Task: estimate the GGA-PBEsol result for Co on the Cu site (CoCu) in NaCuO (I4/mmm) (substitution level 1/12).
Answer: largest local spin magnetic moment μ_spin 1.753 μB

Q: What does GGA-PBEsol give for iron tetraboride (Pnnm)?
A: The length of lattice vector a is 4.465 Å, the unit-cell edge length b is 5.261 Å, the unit-cell edge length c is 2.991 Å, the calculated density is 4.684 g/cm3, the average distance from each atom to its closest neighbor is 1.757 Å and the shortest interatomic distance is 1.699 Å.
In experiments on FeB4 (Pnnm), a = 4.579, b = 5.298, c = 2.999 Å (orthorhombic Pnnm, single crystal X-ray diffraction, on the paper's own axes).